First-principles data

Sc<sub>3</sub>In (space group Pm-3m) by r2SCAN → compression modulus 66 GPa
V(BF4)2 (space group C2/m) by r²SCAN+U+rVV10 → modulus of elasticity in shear 11 GPa, Young modulus 29 GPa
LaCo<sub>4</sub>B (space group P6/mmm), (0001) slab by r2SCAN → surface energy σ 1.80 J/m²
lead fluosilicate (PbSiF<sub>6</sub>) (space group R-3), (11-23) slab by r2SCAN → surface energy σ 0.34 J/m²
ZrTiAs (space group I4/mmm) by PBEsol+DMFT at 600 K with a fixed double counting → percentage of magnetic-ion-derived states at the poorer edge of the DMFT gap E<sub>g</sub>, reported as 0 if E<sub>g</sub> is zero or set by a wide band 0.00 %
Ta<sub>6</sub>AlSb (space group Pm-3), (211) slab by r2SCAN → WF 3.91 eV
VFeCoGa (space group F-43m) by r2SCAN → density 8.24 g cm⁻³, energy relative to competing phases 22 meV per atom, cohesive energy E<sub>c</sub> 4.46 eV atom⁻¹, density of states at the Fermi level 0.35 per eV per atom
YUS<sub>2</sub> (space group R-3m) by r2SCAN → magnetization M 0.73 μB per atom
CaCo<sub>2</sub>Ge<sub>2</sub> (space group I4/mmm), (116) slab by r2SCAN → surface energy σ 1.26 J/m²
BaBe<sub>2</sub>P<sub>2</sub> (space group I4/mmm) by r2SCAN → compression modulus 71 GPa
MnFe<sub>6</sub>Al<sub>3</sub> (space group P2<sub>1</sub>/m) by r2SCAN → magnetization M 1.78 μB per atom
Ti<sub>6</sub>Ga<sub>2</sub>P (space group P-62m) by r2SCAN → volume 15.9 Å^3/atom
hydrated lime-II, (110) slab by r²SCAN+rVV10 → surface energy σ 0.60 J/m² [experimental value: Ca(OH)2 (P-3m1): mean surface energy 1.18 J/m² (296 K, total surface energy, heat of solution)]
Pb<sub>15</sub>TiO<sub>17</sub> (space group Pmm2) by G0W0 with spin-orbit coupling → calculated bandgap energy 2.07 eV
Ti5FeSb2 (space group I4/mcm) by r2SCAN → volume 17.4 Å^3/atom [experimental value: volume 17.76 Å³/atom (diffraction)]
Mn<sub>7</sub>(PO<sub>4</sub>)<sub>6</sub> (space group P-1) by r²SCAN+U → compression modulus 75 GPa
Ti5TaN6 (space group P63/mmc) by r2SCAN → modulus of elasticity in shear 201 GPa, Young modulus 494 GPa
Re<sub>2</sub>Be (space group I4/mcm) by r²SCAN+DMFT at 600 K with a fixed double counting, paramagnetic → band gap of the paramagnetic state from DMFT 0.0 eV, DMFT mass enhancement 1.08, DMFT instantaneous local magnetic moment 1.659 Bohr magnetons
LaSiTe<sub>3</sub> (space group P2<sub>1</sub>/c) by AMSET (on r²SCAN's bands) → electron mobility in the cell 12.9 cm2/V·s, hole drift mobility in the PV cell 27.9 cm2/V·s
Na2BaTa2O7 (space group I4/mmm) by the RPA on formation and cohesion (on r²SCAN's orbitals) → RPA cohesive energy 6.02 eV atom⁻¹, formation energy from exact exchange plus RPA correlation (EXX+RPA) -2.928 eV atom⁻¹
A15 Mo<sub>3</sub>Os by r2SCAN → density 12.94 g cm⁻³, energy relative to competing phases 26 meV per atom, cohesive energy E<sub>c</sub> 6.24 eV atom⁻¹, density of states at the Fermi level 0.91 per eV per atom [experimental value: density 13.1 g/cm³ (approximate)]
CaZrSi<sub>2</sub>O<sub>7</sub> (space group C2), (132) slab by r2SCAN → surface energy σ 1.42 J/m²
Mo3Mn3B8 (space group Pmm2) by r2SCAN → formation energy per atom -0.37 eV atom⁻¹
Nd<sub>11</sub>Cu<sub>4</sub>In<sub>9</sub> (space group Cmmm) by r2SCAN (remark: 4f moments left out) → magnetization M 0.00 μB per atom
Ti<sub>5</sub>Fe<sub>3</sub> (space group Immm) by r2SCAN → magnetization M 0.00 μB per atom
BiInTe (space group P3m1) by r²SCAN+rVV10 → formation energy per atom -0.27 eV atom⁻¹
Sr<sub>2</sub>Ga<sub>3</sub> (space group Cmcm) by the learned potential PET-MAD (at r²SCAN's structures) → ML-potential formation energy E<sub>form</sub> -0.573 eV atom⁻¹, machine-learned force field energy relative to decomposition products of other compositions 0.0 meV per atom, MLIP pressure at the DFT cell -0.3 GPa
Ga3AlN4 (space group Pm) by r2SCAN → volume 11.1 Å^3/atom
Bi<sub>2</sub>NiO<sub>6</sub> (space group P4<sub>2</sub>/mnm) by r²SCANh → calculated E<sub>g</sub> (direct) 0.47 eV, density 8.53 g cm⁻³, energy relative to competing phases 42 meV per atom
CaGeN (space group P4/nmm), (111) slab by r²SCAN+rVV10 → surface energy σ 0.89 J/m²
vanadium trioxide (V<sub>2</sub>O<sub>3</sub>) (space group C2/c), start: r²SCAN+U by G0W0@r²SCAN+U → bandgap from one-shot GW on top of r2SCAN+U 1.14 eV, minimum direct quasiparticle gap within a single spin channel (G_0W_0, r²SCAN+U starting point) 1.24 eV, spin splitting of the conduction band minimum from G0W0 on top of r2SCAN+U 0.00 eV, VBM spin splitting from G0W0 with an r2SCAN+U starting point 0.00 eV [experimental value: optical gap 0.66 eV (monoclinic, low-temperature insulating phase)]
Ag<sub>3</sub>PSe<sub>4</sub> (space group Pmn2<sub>1</sub>) by HSE06 → calculated E<sub>g</sub> (direct) 1.54 eV, bandgap calculated with spin–orbit coupling (SOC) 1.40 eV